{"compound": "cubic ScN", "space_group": "Fm3̄m", "system": "neutral Sc monovacancy (VSc), 32-atom supercell, N-rich conditions", "method": "PET-MAD-S 1.6 (machine-learned potential)", "E_form [eV]": 4.3}
{"compound": "orthorhombic NaBiS₂", "space_group": "Fdd2", "measured": "NaBiS2 (alloy, Fm-3m): band gap 1.4 eV (nanostructure, optical absorption)", "method": "AM05", "calculated band-gap energy [eV]": 1.2}
{"compound": "CuPt-ordered In₂PAs(112̄0) surface", "system": "4.2-Å-thick slab", "method": "DFT-PBEsol", "mean nearest-neighbor separation [Å]": 2.518, "separation of the film's two opposite outermost atomic planes [Å]": 2.798, "minimum atomic pair distance r_min [Å]": 2.484}
{"compound": "rhombohedral NaYF₄(112̄0) surface", "space_group": "R3̄m", "system": "3.9-Å-thick slab", "method": "DFT-PBE", "specific surface energy [J m-2]": 0.3}
{"compound": "orthorhombic Ta₂O₅", "space_group": "Cmmm", "system": "N substituting for O (NO) (site 2 of 3), doped with 5% nitrogen", "method": "DFT-PBE", "total magnetic moment per cell [Bohr magnetons]": 1, "max. atomic spin moment ms [Bohr magnetons]": 0.515}
{"compound": "orthorhombic PbSe", "space_group": "Cmcm", "system": "two-dimensional structure, layer number N = 1", "measured": "bulk PbSe (cubic, Fm-3m): band gap 0.27 eV (300 K)", "method": "PBE0@PBE", "calculated band-gap energy [eV]": 2.6}
{"compound": "Bi2InSbTe3Se3", "space_group": "Cm", "system": "sheet, 2 layers", "method": "PET-OMat-S+D3(BJ) (machine-learned potential)", "energy of cleavage [J m-2]": 0.4}
{"compound": "R-MnO₂(100) surface", "system": "18.1-Å-thick slab", "measured": "MnO2 (β, P42/mnm): electron affinity 5.29 eV (pyrolytic, n-type, high vacuum after heat treatment)", "method": "HSEsol", "remark": "not the ground state; doubtful: the step to a band edge, which was taken from another method's bands, may not hold here", "CBM depth below vacuum [eV]": 6.9}
{"compound": "Ge3Si5", "space_group": "Cmm2", "method": "PBE0@PBE", "calculated largest eigenvalue gap in the neighborhood of the Fermi level [eV]": 1.485, "calculated energy separation between the highest filled and lowest empty states [eV]": 1.485}
{"compound": "orthorhombic TiGeSi", "space_group": "Fdd2", "method": "PW91", "density of states within about 0.2 eV of the Fermi energy [states/eV per atom]": 0.374}
{"compound": "orthorhombic HfSnO₄", "space_group": "Cmmm", "method": "rSCAN", "remark": "doubtful: it includes the strain energy of another functional's geometry", "heat of formation [eV/atom]": -2.9}
{"compound": "tetragonal BaTe₃(100) surface", "space_group": "P4̄2₁m", "system": "15.8-Å-thick slab", "method": "DFT-HSE06", "remark": "doubtful: the k-mesh, or the interpolation on it, may be too coarse", "calculated band-gap energy [eV]": 1.4}